Relaxed structures from a DFT study of Pb on Hf's site in HfS2 (P-3m1)

They can include metastable forms and reference structures, such as a clean host or a free molecule. Learned potentials proposed many of the starting structures, and made any amorphous part.

A periodic cell (Hf17PbS36, charge -1, net moment 1 μB), relaxed in HSE06:
54
Lattice="10.8913 0 0 5.4457 9.4321 0 0 0 11.7602" pbc="T T T"
Pb 0.009 0.01 0.018
Hf 7.257 0.004 0.017
Hf 9.083 3.148 0.002
Hf 5.458 3.153 0.02
Hf 7.272 6.301 0
Hf 14.524 6.294 0.021
S 3.644 2.108 1.445
S 12.698 5.249 1.43
S 9.088 5.25 1.426
S 10.893 8.373 1.433
S 7.267 2.108 1.457
S 10.906 2.274 1.486
S 5.457 5.247 1.455
S 7.419 8.317 1.484
S 14.389 8.316 1.495
S 1.817 1.051 4.454
S 5.449 1.05 4.452
S 9.078 1.052 4.452
S 3.63 4.196 4.451
S 7.266 4.195 4.451
S 10.894 4.195 4.457
S 5.449 7.34 4.453
S 9.079 7.338 4.458
S 12.708 7.338 4.457
Hf 3.632 0.004 5.883
Hf 7.266 0.003 5.883
Hf 10.892 0.003 5.883
Hf 1.817 3.145 5.884
Hf 5.448 3.148 5.877
Hf 9.078 3.144 5.883
Hf 3.635 6.291 5.882
Hf 7.261 6.29 5.883
Hf 10.894 6.29 5.888
S 3.636 2.101 7.311
S 7.26 2.1 7.31
S 10.893 2.098 7.313
S 5.447 5.24 7.311
S 9.075 5.24 7.314
S 12.713 5.242 7.314
S 7.262 8.386 7.311
S 10.895 8.389 7.313
S 14.524 8.386 7.312
S 1.959 1.132 10.278
S 5.463 1.078 10.332
S 8.945 1.128 10.287
S 3.659 4.202 10.337
S 7.265 4.199 10.338
S 10.896 4.202 10.311
S 5.447 7.187 10.286
S 9.088 7.343 10.31
S 12.711 7.344 10.321
Hf 3.654 0.016 11.748
Hf 1.835 3.156 11.744
Hf 10.902 6.295 11.748

A periodic cell (Hf17PbS36, charge -2), relaxed in HSE06:
54
Lattice="10.8913 0 0 5.4457 9.4321 0 0 0 11.7602" pbc="T T T"
Hf 3.652 0.007 0.009
Hf 1.83 3.143 0.011
Hf 9.093 3.114 0.004
Hf 10.886 6.277 0.013
S 5.444 5.245 1.45
S 9.069 5.235 1.415
S 12.695 5.256 1.435
S 10.901 8.352 1.441
S 3.669 2.114 1.459
S 7.257 2.091 1.453
S 10.91 2.336 1.503
S 7.479 8.286 1.494
S 14.331 8.279 1.474
S 5.448 1.046 4.449
S 3.628 4.194 4.449
S 7.265 4.193 4.447
S 5.448 7.338 4.45
S 1.816 1.048 4.452
S 9.077 1.05 4.452
S 10.892 4.195 4.457
S 9.08 7.335 4.456
S 12.705 7.336 4.455
Hf 0 0 5.88
Hf 3.632 0 5.88
Hf 7.262 0 5.88
Hf 1.815 3.144 5.881
Hf 5.446 3.144 5.874
Hf 9.076 3.145 5.882
Hf 3.633 6.289 5.879
Hf 7.262 6.287 5.878
Hf 10.893 6.289 5.886
S 3.634 2.097 7.305
S 7.258 2.097 7.304
S 10.892 2.095 7.31
S 5.447 5.238 7.303
S 9.074 5.239 7.312
S 12.711 5.239 7.311
S 7.262 8.383 7.308
S 10.893 8.387 7.312
S 14.523 8.384 7.309
S 5.447 1.08 10.323
S 2.026 1.16 10.286
S 8.857 1.152 10.261
S 3.651 4.178 10.33
S 7.28 4.199 10.345
S 10.899 4.19 10.312
S 5.434 7.086 10.253
S 9.09 7.338 10.308
S 12.677 7.319 10.299
Pb 0.003 0 11.746
Hf 5.465 3.156 11.747
Hf 7.254 6.318 11.757
Hf 14.514 6.293 11.753
Hf 12.697 9.421 11.754

A periodic cell (Hf17PbS36, charge +2), relaxed in HSE06:
54
Lattice="10.8913 0 0 5.4457 9.4321 0 0 0 11.7602" pbc="T T T"
Hf 3.872 6.461 0.033
Hf 7.386 0.072 0.069
Hf 2.101 3.499 0.128
Hf 5.577 3.157 0.184
Hf 9.351 3.223 0.224
Hf 3.799 0.069 0.402
Hf 7.451 6.576 0.403
S 11.324 1.663 0.858
S 14.836 8.607 1.107
S 5.616 5.283 1.529
S 9.298 5.307 1.531
S 12.894 5.474 1.519
S 7.497 2.159 1.557
S 3.775 2.262 1.636
S 11.154 8.45 1.579
S 7.493 8.449 1.755
S 1.742 1.024 4.432
S 8.911 1.013 4.383
S 5.329 7.23 4.407
S 5.264 1.001 4.453
S 3.489 4.106 4.451
S 7.115 4.144 4.47
S 10.776 4.131 4.483
S 8.927 7.298 4.54
S 12.556 7.258 4.454
Hf 16.212 9.386 5.649
Hf 14.386 6.192 5.835
Hf 12.533 9.375 5.812
Hf 5.298 3.086 5.911
Hf 8.928 3.096 5.87
Hf 12.59 3.095 5.924
Hf 7.121 6.2 5.914
Hf 10.758 6.231 5.936
Hf 8.963 9.394 5.942
S 14.399 8.337 7.219
S 7.119 2.007 7.264
S 10.744 1.971 7.279
S 5.284 5.184 7.314
S 8.936 5.162 7.343
S 12.595 5.186 7.337
S 10.782 8.348 7.337
S 7.042 8.374 7.331
S 3.495 2.043 7.378
Pb 16.011 9.118 9.424
S 8.541 1.81 10.093
S 7.559 3.685 10.223
S 5.851 6.678 10.241
S 12.883 7.455 10.326
S 3.844 4.177 10.392
S 11.075 4.317 10.441
S 5.393 1.083 10.51
S 9.148 7.517 10.542
S 1.602 1.185 10.939
Hf 11.043 6.425 11.758

A periodic cell (Hf17PbS36, charge +1, net moment 1 μB), relaxed in HSE06:
54
Lattice="10.8913 0 0 5.4457 9.4321 0 0 0 11.7602" pbc="T T T"
Hf 10.958 6.366 0.023
Hf 7.368 0.017 0.101
Hf 5.55 3.153 0.128
Hf 2.025 3.455 0.181
Hf 3.767 6.448 0.159
Hf 7.387 6.373 0.308
Hf 9.163 9.41 0.431
S 11.211 1.659 0.868
S 14.653 8.499 1.373
S 7.48 2.149 1.489
S 9.266 5.162 1.502
S 3.733 2.224 1.626
S 5.512 5.261 1.577
S 12.768 5.406 1.589
S 11.059 8.377 1.601
S 7.425 8.296 1.705
S 1.809 1.065 4.395
S 5.362 1.051 4.445
S 8.97 1.058 4.379
S 5.387 7.254 4.391
S 3.573 4.141 4.453
S 7.182 4.16 4.461
S 10.835 4.16 4.476
S 9.017 7.315 4.495
S 12.636 7.308 4.462
Hf 16.284 9.417 5.61
Hf 14.456 6.227 5.841
Hf 12.607 9.421 5.833
Hf 5.374 3.12 5.934
Hf 8.99 3.134 5.875
Hf 12.663 3.135 5.896
Hf 7.197 6.236 5.878
Hf 10.832 6.26 5.92
Hf 9.038 9.422 5.885
S 14.485 8.377 7.214
S 10.826 1.997 7.257
S 7.198 2.057 7.298
S 5.369 5.228 7.311
S 9.003 5.206 7.329
S 12.665 5.214 7.328
S 7.141 8.396 7.258
S 10.839 8.38 7.32
S 3.553 2.063 7.352
Pb 16.118 9.259 9.377
S 8.657 1.319 10.094
S 5.622 6.838 10.273
S 3.749 4.196 10.431
S 7.331 4.246 10.403
S 11.059 4.285 10.389
S 12.817 7.377 10.393
S 5.354 1.049 10.538
S 9.101 7.479 10.521
S 1.545 1.146 11.018
Hf 9.144 3.218 11.68

A periodic cell (Hf17PbS36), relaxed in DD-RSH-CAM:
54
Lattice="10.8913 0 0 5.4457 9.4321 0 0 0 11.7602" pbc="T T T"
Pb 0.003 0 0.002
Hf 5.45 3.14 0.048
Hf 7.279 6.268 0
Hf 14.514 6.282 0.039
Hf 12.7 9.426 0.035
S 3.614 2.084 1.426
S 12.688 5.231 1.425
S 9.1 5.251 1.433
S 10.878 8.373 1.425
S 7.274 2.099 1.459
S 10.892 2.177 1.464
S 5.456 5.243 1.457
S 7.331 8.34 1.466
S 14.458 8.345 1.507
S 1.818 1.048 4.449
S 5.448 1.05 4.443
S 9.075 1.051 4.447
S 3.634 4.192 4.445
S 7.26 4.191 4.442
S 10.892 4.192 4.445
S 5.449 7.334 4.447
S 9.077 7.336 4.444
S 12.707 7.336 4.445
Hf -0.001 -0.001 5.88
Hf 3.635 0 5.88
Hf 7.261 0.001 5.88
Hf 1.817 3.145 5.88
Hf 5.449 3.144 5.879
Hf 9.075 3.146 5.88
Hf 3.632 6.289 5.88
Hf 7.263 6.285 5.88
Hf 10.891 6.288 5.881
S 3.633 2.097 7.316
S 7.262 2.096 7.317
S 10.891 2.098 7.311
S 5.447 5.24 7.316
S 9.079 5.24 7.317
S 12.707 5.242 7.315
S 7.264 8.382 7.311
S 10.894 8.382 7.317
S 14.52 8.383 7.314
S 1.889 1.089 10.259
S 5.47 1.059 10.338
S 9.015 1.092 10.294
S 3.657 4.204 10.339
S 7.248 4.183 10.325
S 10.885 4.194 10.3
S 5.452 7.256 10.296
S 9.074 7.329 10.3
S 12.73 7.349 10.328
Hf 3.649 0.001 11.725
Hf 1.827 3.156 11.721
Hf 10.902 6.294 11.712
Hf 9.067 3.165 11.759

A periodic cell (Hf17PbS36, charge -1, net moment 1 μB), relaxed in DD-RSH-CAM:
54
Lattice="10.8913 0 0 5.4457 9.4321 0 0 0 11.7602" pbc="T T T"
Pb 0.009 0.01 0.018
Hf 7.254 0.003 0.016
Hf 9.083 3.149 0.003
Hf 5.458 3.154 0.019
Hf 7.273 6.301 0
Hf 14.522 6.292 0.02
S 3.645 2.109 1.45
S 12.698 5.25 1.436
S 9.088 5.251 1.43
S 10.894 8.372 1.438
S 7.266 2.107 1.46
S 10.908 2.272 1.488
S 5.457 5.248 1.458
S 7.417 8.32 1.485
S 14.393 8.318 1.495
S 5.448 1.05 4.448
S 9.078 1.051 4.449
S 3.63 4.196 4.448
S 7.265 4.195 4.448
S 5.449 7.34 4.449
S 1.817 1.051 4.45
S 10.894 4.194 4.453
S 9.079 7.338 4.453
S 12.708 7.338 4.451
Hf 0.001 0.003 5.883
Hf 3.632 0.004 5.883
Hf 7.265 0.003 5.883
Hf 1.818 3.145 5.884
Hf 5.448 3.148 5.878
Hf 9.078 3.144 5.884
Hf 3.635 6.292 5.882
Hf 7.261 6.291 5.883
Hf 10.894 6.29 5.888
S 3.635 2.1 7.316
S 7.26 2.099 7.314
S 10.894 2.098 7.317
S 5.447 5.241 7.315
S 9.076 5.241 7.317
S 12.712 5.242 7.317
S 7.262 8.387 7.315
S 10.894 8.389 7.317
S 14.524 8.386 7.316
S 1.955 1.129 10.278
S 5.462 1.079 10.326
S 8.946 1.126 10.286
S 3.659 4.201 10.331
S 7.265 4.199 10.334
S 10.897 4.201 10.308
S 5.446 7.19 10.285
S 9.088 7.344 10.307
S 12.71 7.343 10.317
Hf 3.657 0.017 11.749
Hf 1.837 3.158 11.745
Hf 10.902 6.295 11.75

A periodic cell (Hf17PbS36, charge -2), relaxed in DD-RSH-CAM:
54
Lattice="10.8913 0 0 5.4457 9.4321 0 0 0 11.7602" pbc="T T T"
Hf 3.657 0.009 0.009
Hf 1.834 3.145 0.012
Hf 9.092 3.116 0.005
Hf 10.886 6.277 0.016
S 9.068 5.235 1.42
S 12.695 5.256 1.442
S 10.901 8.35 1.448
S 3.671 2.115 1.464
S 7.256 2.091 1.456
S 10.912 2.334 1.504
S 5.443 5.245 1.452
S 7.478 8.289 1.494
S 14.333 8.281 1.472
S 1.816 1.048 4.448
S 5.447 1.046 4.445
S 9.077 1.049 4.447
S 3.629 4.194 4.446
S 7.265 4.193 4.445
S 5.447 7.338 4.445
S 12.706 7.336 4.45
S 10.892 4.193 4.452
S 9.08 7.336 4.451
Hf 0 0 5.88
Hf 3.632 0 5.88
Hf 7.263 0 5.88
Hf 1.815 3.143 5.881
Hf 5.446 3.144 5.876
Hf 9.076 3.144 5.882
Hf 3.633 6.289 5.879
Hf 7.262 6.288 5.878
Hf 10.893 6.289 5.884
S 3.633 2.096 7.311
S 7.259 2.097 7.31
S 10.892 2.095 7.315
S 5.447 5.239 7.308
S 9.074 5.239 7.315
S 12.711 5.239 7.314
S 7.262 8.383 7.312
S 10.893 8.386 7.315
S 14.523 8.384 7.313
S 5.446 1.083 10.316
S 8.858 1.149 10.261
S 2.024 1.158 10.286
S 3.651 4.177 10.323
S 7.28 4.199 10.34
S 10.901 4.189 10.31
S 5.433 7.087 10.251
S 9.09 7.34 10.307
S 12.675 7.319 10.296
Pb 0.004 0 11.745
Hf 5.465 3.156 11.745
Hf 7.255 6.317 11.757
Hf 14.512 6.29 11.752
Hf 12.691 9.421 11.754

A periodic cell (Hf17PbS36, charge +2), relaxed in DD-RSH-CAM:
54
Lattice="10.8913 0 0 5.4457 9.4321 0 0 0 11.7602" pbc="T T T"
Hf 3.872 6.461 0.034
Hf 7.389 0.074 0.068
Hf 2.101 3.497 0.128
Hf 5.581 3.161 0.183
Hf 9.354 3.221 0.225
Hf 3.801 0.072 0.406
Hf 7.45 6.575 0.407
S 11.326 1.653 0.854
S 14.84 8.608 1.113
S 5.612 5.285 1.538
S 9.3 5.308 1.534
S 12.893 5.474 1.522
S 7.498 2.16 1.562
S 3.777 2.267 1.641
S 11.157 8.45 1.581
S 7.492 8.45 1.762
S 1.744 1.025 4.427
S 5.262 1.001 4.449
S 8.909 1.015 4.376
S 3.488 4.104 4.448
S 5.329 7.228 4.401
S 12.554 7.257 4.449
S 7.116 4.146 4.466
S 10.774 4.132 4.479
S 8.926 7.298 4.536
Hf 16.212 9.385 5.644
Hf 14.385 6.193 5.833
Hf 12.534 9.376 5.81
Hf 5.3 3.086 5.911
Hf 8.928 3.095 5.87
Hf 12.588 3.094 5.925
Hf 7.12 6.201 5.915
Hf 10.757 6.231 5.937
Hf 8.962 9.393 5.944
S 14.4 8.338 7.22
S 7.12 2.006 7.268
S 10.743 1.967 7.282
S 5.283 5.185 7.317
S 8.935 5.16 7.347
S 12.595 5.187 7.34
S 10.784 8.348 7.34
S 7.039 8.375 7.334
S 3.496 2.044 7.381
Pb 16.005 9.118 9.429
S 8.54 1.813 10.089
S 7.56 3.687 10.22
S 5.852 6.673 10.235
S 12.886 7.456 10.322
S 3.844 4.177 10.388
S 11.076 4.316 10.437
S 5.392 1.085 10.507
S 9.145 7.521 10.542
S 1.602 1.18 10.938
Hf 11.042 6.425 11.756

A periodic cell (Hf17PbS36, charge +1, net moment 1 μB), relaxed in DD-RSH-CAM:
54
Lattice="10.8913 0 0 5.4457 9.4321 0 0 0 11.7602" pbc="T T T"
Hf 10.958 6.368 0.022
Hf 7.368 0.018 0.103
Hf 5.552 3.154 0.125
Hf 2.025 3.453 0.182
Hf 3.767 6.449 0.161
Hf 7.387 6.374 0.308
Hf 9.163 9.414 0.438
S 11.212 1.649 0.865
S 14.655 8.502 1.378
S 7.482 2.152 1.491
S 9.268 5.162 1.503
S 3.735 2.228 1.632
S 5.512 5.261 1.581
S 12.766 5.407 1.592
S 11.061 8.376 1.606
S 7.423 8.297 1.712
S 1.811 1.066 4.39
S 5.361 1.052 4.442
S 8.967 1.06 4.373
S 5.388 7.251 4.385
S 3.573 4.139 4.45
S 7.182 4.16 4.459
S 10.835 4.161 4.474
S 9.017 7.316 4.492
S 12.635 7.308 4.457
Hf 16.284 9.416 5.603
Hf 14.456 6.227 5.84
Hf 12.608 9.42 5.832
Hf 5.375 3.119 5.936
Hf 8.99 3.133 5.876
Hf 12.663 3.135 5.897
Hf 7.197 6.237 5.878
Hf 10.833 6.261 5.921
Hf 9.038 9.423 5.885
S 14.487 8.379 7.215
S 10.826 1.993 7.26
S 7.199 2.055 7.302
S 5.369 5.229 7.315
S 9.003 5.206 7.332
S 12.665 5.214 7.331
S 7.138 8.398 7.259
S 10.839 8.381 7.323
S 3.553 2.064 7.356
Pb 16.114 9.256 9.378
S 8.653 1.317 10.086
S 5.621 6.833 10.265
S 3.748 4.196 10.428
S 7.333 4.247 10.4
S 11.062 4.286 10.385
S 12.819 7.379 10.392
S 5.353 1.048 10.537
S 9.098 7.485 10.522
S 1.541 1.14 11.019
Hf 9.148 3.217 11.678
